Crystal	Symmetry	Case	Method	Remark	Net moment [μB/atom]	measured
Ni$_{5}$CoIrMn	No. 47	-	r2SCAN	-	1.31	-
RuCoPtNi	Pmmm	-	PBEsol	-	0.64	-
ReMo$_{3}$S$_{5}$Se$_{3}$	No. 156	ε$_{biax}$ = +0.8% in the (0001) plane	PBE+D3(BJ)	-	0.04	-
PtNi3	Cmmm	-	LAK	-	0.70	Ni0.75Pt0.25 (alloy): saturation moment per atom = 0.44 μB
OsMnTi$_{2}$	No. 225	at 6 GPa	PBE	-	0.11	-
ReTaS$_{3}$Se	No. 156	-	PBE+D3(BJ)	-	0.03	-
CdCu$_{2}$GeO$_{4}$	No. 164	at the lattice parameters of Cu$_{2}$PbGeO$_{4}$	PBEsol	-	0.09	-
Mn2GaAlIn2	P4mm	-	r2SCAN	not the ground state	1.14	-
Co	No. 225	-	PBE+D2	-	1.67	saturation moment per atom = 1.7 μB (fcc, bulk phase value)
Cu$_{3}$Co$_{3}$Sb$_{2}$	No. 115	-	PBE	-	0.33	-
CoMnNa$_{2}$As$_{2}$	No. 115	-	PBEsol	doubtful	0.24	-
Fe$_{4}$GeO$_{8}$	No. 2	-	PBE+U	-	0.00	-
VCuSSe	No. 25	ε$_{biax}$ = +0.5% in the (001) plane	LDA	-	0.50	-
CoMnS$_{2}$	No. 166	+2% [0001] uniaxial strain	TPSS	-	1.40	-
Rh$_{3}$Pt$_{7}$	No. 156	-	PBE	doubtful	0.01	-
MnNaP	No. 129	-	PBEsol	-	0.43	-
Fe2O3	R-3c	-	revPBE	-	0.40	saturation moment per atom = 0.002 μB (α (hematite), in a saturating field, along perpendicular to [111], weak ferromagnetic moment of canted antiferromagnet)
MgCuFeF6	P321	-	r2SCAN	-	0.56	-
CaMnPb	P4/nmm	on the lattice of CaMnSn	LDA	-	1.31	-
Ni$_{3}$Pt$_{2}$Co$_{3}$	No. 6	-	revPBE	-	0.97	-
GaCrF$_{5}$	No. 71	-	LAK	-	0.57	-
In$_{9}$Ni$_{3}$Gd$_{2}$	No. 63	-	PBE+U	-	0.00	-
AlCuNi	No. 216	at the lattice parameters of RuCuAl	PBEsol	-	0.00	-
D019 SnFe$_{3}$	-	moments aligned ferromagnetically	LAK	-	2.03	SnFe3 (P63/mmc): saturation moment per atom = 1.7 μB (single crystal, 2 K, SQUID magnetometry)